Computed values

## C40 TaSi2
GGA-PBEsol results
near-Fermi-level density of states (DOS, window half-width ≈ 0.2 eV): 0.340 states/eV per atom

## rock-salt AlN
SevenNet-0 (machine-learned potential) results
cell volume per atom: 8.4 Å³/atom
experiment: AlN (P63mc): volume 10.43 Å³/atom (diffraction)

## CaMgS2 (calcium magnesium sulfide) in R-3m
PBE+D3 results
remark: doubtful: it includes the strain energy of another functional's geometry
enthalpy of formation: -1.88 eV atom⁻¹

## TaWS4 (tantalum tungsten sulfide) in Pmma, isolated sheet, 2 layers
PBE+rVV10L results
electron work function: 5.87 eV

## PdAuSn8 intermetallic in C222, (010) slab, 17.7 Å film
GGA-PBE results
near-Fermi-level density of states (DOS, window half-width ≈ 0.2 eV): 0.463 states/eV per atom

## PbTaSi2C2Ge2 in P2
GGA-PBE results
avg. distance from Si to its 2 NNs: 1.886 Å
avg. distance from Ta to its 2 NNs: 2.064 Å

## Ga2AlP3 (gallium aluminum phosphide) in Imm2
RPBE+D3 results
cell volume per atom: 20.9 Å³/atom

## RhCo in P-6m2, (11-20) surface, 5.3 Å film
GGA-PBE results
near-Fermi-level density of states (DOS, window half-width ≈ 0.2 eV): 1.320 states/eV per atom
spin polarisation of the electronic states near the Fermi level: -54.31 %
maximum atom-resolved spin moment: 2.080 μ_B

## SrLaSi4 (strontium lanthanum silicide) in P2/c
LDA results
crystal density: 4.449 g/cc
average nearest-neighbour interatomic distance: 2.575 Å
lattice parameter a: 6.104 Å
lattice parameter b: 6.102 Å
c lattice constant: 7.444 Å
lattice angle β of the conventional cell: 114.2 °

## ordered Mg0.5Cd0.5Se(11-20) surface in R3m, 6.4 Å film
revPBE+D3(BJ) results
electron affinity: 3.60 eV

## 3C-SiC(110) surface in F-43m, 7.7 Å film, hydrogen-capped
GGA-PBE results
electron affinity: 3.04 eV

## LaTi2BiO6 (lanthanum titanium bismuth oxide) in Pmm2
LDA results
remark: doubtful: it includes the strain energy of another functional's geometry
enthalpy of formation: -2.93 eV atom⁻¹